- Mg5Al9 (space group R-3m): HSE12s density of electronic states g(E) within roughly 0.4 eV on either side of the Fermi level 0.370 states/eV per atom
- monoclinic Li2MgZrSe2S2 (space group P2/m): DFT-r2SCAN electron effective mass 0.41 m_e
- rhombohedral WSn3S4Se4 (space group R3m): TM density of electronic states g(E) within roughly 0.4 eV on either side of the Fermi level 0.425 states/eV per atom
- tetragonal PaP2 (space group P4/nmm), W dopant on a Pa site (WPa), 1/8 substitution: EV93 density of electronic states g(E) within roughly 0.4 eV on either side of the Fermi level 0.880 states/eV per atom
- MnP-type IrSi: PET-MAD-S 1.6 (machine-learned potential) E_f -0.74 eV/atom [expt.: formation enthalpy -127.6 kJ/mol (powder, high-temperature mixing calorimetry)]
- monoclinic Rh8PbGe5Si2 (space group Pm), far configuration: TM density of electronic states g(E) within roughly 0.4 eV on either side of the Fermi level 0.461 states/eV per atom
- Hf6CuTe2, (10-10) film, about 13 Å thick (on the ordered crystal's own axes), with Ti for the outermost Hf: DFT-PBEsol net magnetization 0.21 μB per atom
- tetragonal Sc4HfPd5 (space group P4/mmm), (110) slab, slab thickness = 9.2 Å: HSEsol computed VBM–CBM gap 0.00 eV
- orthorhombic Sr2CdSb2 (space group Cmc21): DFT-r2SCAN V/N 34.1 Å³/atom
- orthorhombic La3Cu2Sn2 (space group Immm): DFT-r2SCAN E_f -0.61 eV/atom
- orthorhombic PtSnS (space group Pca21): r2SCAN+SOC electron effective mass 0.23 m_e
- monoclinic Co3Se4: r2SCAN+SOC density of electronic states g(E) within roughly 0.4 eV on either side of the Fermi level 0.408 states/eV per atom, maximum site-projected spin moment 1.918 μB, maximum magnitude of the site-projected orbital moment 0.082 μB
- cubic ScHfZn2 (space group Fm-3m), (110) slab, slab thickness = 4.6 Å: DFT-PBEsol workfunction 3.53 eV
- tetragonal perovskite SrHfO3, Na dopant on a Sr site (NaSr), 1/6 substitution: r2SCAN+D3(BJ)-ATM computed largest Eg near the Fermi energy 4.690 eV, computed occupied-unoccupied gap 0.000 eV [expt.: undoped SrHfO3 (cubic perovskite, Pm-3m): band gap 6.1 eV]
- Ta2MoGa2 (space group P4/mbm), (100) surface, 6.7 Å film: DFT-PBEsol γ_surf 2.72 J m-2
- hexagonal Ti5In3 (space group P63/mcm), Ga dopant on an In site (GaIn), 1/12 substitution: DFT-HSE06 density of electronic states g(E) within roughly 0.4 eV on either side of the Fermi level 0.730 states/eV per atom
- trigonal ScAu2Zn2Ga (space group P-3m1), (11-20) slab, slab thickness = 8.9 Å: TM workfunction 4.27 eV
- orthorhombic Ba2Au3CuAs4 (space group C222), Cd dopant on an Au site (CdAu) (5-fold site), 1/9 substitution: DFT-HSE06 density of electronic states g(E) within roughly 0.4 eV on either side of the Fermi level 0.288 states/eV per atom
- orthorhombic In2AlN2P (space group Imm2): DFT (LDA) density of electronic states g(E) within roughly 0.2 eV on either side of the Fermi level 0.133 states/eV per atom
- rhombohedral KAg2AlF6 (space group R-3), Pb dopant on an Al site (PbAl), 1/4 substitution: DFT (LDA) (remark: doubtful: it includes the strain energy of another functional's geometry) substitution energy 6.96 eV
- monoclinic K2PdCd2Cl8 (space group C2/m): MACE-MPA-0 (machine-learned potential) largest normal-mode wavenumber at the simulation cell's Brillouin-zone center 332.0 1/cm
- TiTaWAl (space group P4mm): WC density of electronic states g(E) within roughly 0.2 eV on either side of the Fermi level 0.574 states/eV per atom, average vF 2.909 10⁵ m/s
- tetragonal Ir4Zn5 (space group I4/mmm), (110) slab, slab thickness = 22.5 Å: r2SCAN+SOC workfunction 5.09 eV
- monoclinic Pd3NiSi4 (space group Pm), neutral antisite Ni on the Pd sublattice (NiPd) (site 3 of 3), vs. pure elements, 32 atoms/cell: DFT-r2SCAN formation energy E_f 0.19 eV